Computed values

Calculations on Zr2HfN3 [P63/mmc, no. 194] with PET-OMat-S (machine-learned potential) (remark: without LO-TO splitting) yield a highest Γ-point phonon frequency of 623 cm^-1. Calculations on VCo2 [P-3m1] with PET-OMat-S (machine-learned potential) (remark: without LO-TO splitting) yield a highest Γ-point phonon frequency of 255 cm^-1. With PBE, we obtain for vacancy-ordered double perovskite SnRb2Cl6 [Fm-3m, no. 225] (remark: without LO-TO splitting) a highest Γ-point phonon frequency of 286 cm^-1. When it is measured, the highest zone-centre phonon is 318 cm⁻¹ (at room temperature, by Raman spectroscopy, on small crystals). With r²SCAN, we obtain for VN [Fm-3m] (remark: without LO-TO splitting) a highest Γ-point phonon frequency of 381 cm^-1. Calculations on BiSn [I-4m2, no. 119] (+3.6% biaxial strain in the (100) plane) with PBEsol (remark: without LO-TO splitting) yield a highest Γ-point phonon frequency of 85 cm^-1. Calculations on Sn3STe2 [I4/mmm] with MACE-MPA-0 (machine-learned potential) (remark: without LO-TO splitting) yield a highest Γ-point phonon frequency of 167 cm^-1. With PBEsol, we obtain for YIn3 [Pm-3m] (at 10 GPa) (remark: without LO-TO splitting) a highest Γ-point phonon frequency of 207 cm^-1. With SevenNet-0+D3(BJ) (machine-learned potential), we obtain for Lu2GaAlO6 [Cm] (remark: without LO-TO splitting) a highest Γ-point phonon frequency of 752 cm^-1.